1. tantalum tungsten silicide TaWSi4 [Cmmm, #65], (010) surface plane, 11.9 Å thick: DFT (PBE) DOS near EF (about ±0.2 eV) 0.428 states/eV per atom
2. lithium osmium oxide LiOsO3 [R-3c, #167]: r2SCAN+rVV10 DOS near EF (about ±0.2 eV) 0.516 states/eV per atom
3. manganese phosphide MnP, (001) slab, roughly 9 angstroms thick: DFT (PBE) DOS near EF (about ±0.2 eV) 0.610 states/eV per atom, spin polarisation in the vicinity of the Fermi level -38.41 %, highest spin moment of any atom 2.320 Bohr magnetons
4. Mo2Cr [I4/mmm], (110) surface, 4.3 Å film: DFT (r2SCAN) (remark: doubtful) DOS near EF (about ±0.2 eV) 1.030 states/eV per atom
5. Au-Ag compound Au4Ag [Immm, #71], (001) surface plane, 7.4 Å thick: PBE+D3(BJ) DOS near EF (about ±0.2 eV) 0.291 states/eV per atom
6. (110) B2 RhFe surface [Pm-3m, #221], 8.4 Å thick: DFT (PBEsol) (remark: doubtful) DOS near EF (about ±0.2 eV) 0.807 states/eV per atom
7. Fe-Co-Pt-Ni compound Fe2Co2PtNi [P4/mmm, #123], (110) surface plane, 6.1 Å thick: DFT (PBEsol) DOS near EF (about ±0.2 eV) 0.951 states/eV per atom, highest spin moment of any atom 3.016 Bohr magnetons
8. iron boride FeB [Pnma, #62], (001) surface plane, 5.9 Å thick: DFT (PBE) DOS near EF (about ±0.2 eV) 0.598 states/eV per atom, spin polarisation in the vicinity of the Fermi level -50.26 %, highest spin moment of any atom 1.963 Bohr magnetons
9. KHg2 [Imma], (100) surface, 10.2 Å film: r2SCAN+SOC DOS near EF (about ±0.2 eV) 0.504 states/eV per atom
10. tantalum tungsten sulfide Ta2WS6 [Cm, #8], freestanding sheet, layer count 2: PBE+D3(BJ) DOS near EF (about ±0.2 eV) 0.536 states/eV per atom
11. Ag-Co-Ni-Al compound AgCoNiAl3 [P3m1, #156], (11-20) surface plane, 6.3 Å thick: DFT (PBE) DOS near EF (about ±0.2 eV) 0.669 states/eV per atom
12. (111) fcc Ru surface, 10.9 Å thick: DFT (PBEsol) DOS near EF (about ±0.2 eV) 1.238 states/eV per atom
13. (11-20) CSi2 surface [P3m1, #156], 8.0 Å thick: DFT (PBEsol) DOS near EF (about ±0.2 eV) 0.197 states/eV per atom
14. V-Pt-Ni compound VPtNi [Imm2, #44], (010) surface plane, 11.0 Å thick: PW91 DOS near EF (about ±0.2 eV) 1.282 states/eV per atom
15. copper indium telluride CuInTe2 [C2/m, #12], (010) surface plane, 8.3 Å thick: DFT (PBE) DOS near EF (about ±0.2 eV) 0.544 states/eV per atom
16. L12 Fe3Ge: DFT (LDA) DOS near EF (about ±0.2 eV) 0.866 states/eV per atom, mean Fermi speed 2.228 10⁵ m/s, spin polarisation in the vicinity of the Fermi level -66.43 %, highest spin moment of any atom 2.075 Bohr magnetons [experiment: ordered moment = 2.2 μB (for Fe, magnetization and Mossbauer spectroscopy)]
17. tetragonal Fe2BaAs2: DFT (PBE) (remark: doubtful) DOS near EF (about ±0.2 eV) 0.682 states/eV per atom
18. CoAuSi2 [Pmn21], (010) surface, 16.4 Å film: PW91 DOS near EF (about ±0.2 eV) 0.388 states/eV per atom
19. Pd4Co2Si3 [Amm2], (010) surface, 20.6 Å film: DFT (PBE) DOS near EF (about ±0.2 eV) 0.607 states/eV per atom, spin polarisation in the vicinity of the Fermi level -31.98 %, highest spin moment of any atom 0.867 Bohr magnetons
20. TaNi3 [Pmmn]: DFT (PBEsol) DOS near EF (about ±0.2 eV) 0.636 states/eV per atom
21. titanium silicide TiSi, (010) slab, ≈8 Å thick, Ti → Ta substitution at the outermost Ti sites: DFT (PBE) DOS near EF (about ±0.2 eV) 0.664 states/eV per atom
22. tantalum palladium sulfide Ta2PdS6 [C2/m, #12]: PBE+D3(BJ) DOS near EF (about ±0.2 eV) 0.140 states/eV per atom
23. (111) body-centered cubic K surface, 12.1 Å thick: DFT (r2SCAN) DOS near EF (about ±0.2 eV) 0.724 states/eV per atom
24. Ta2CS, (11-20) slab, approximately 8 Å thick, indexed in the ordered unit cell, with B on the outermost C sites: DFT (PBE) DOS near EF (about ±0.2 eV) 0.577 states/eV per atom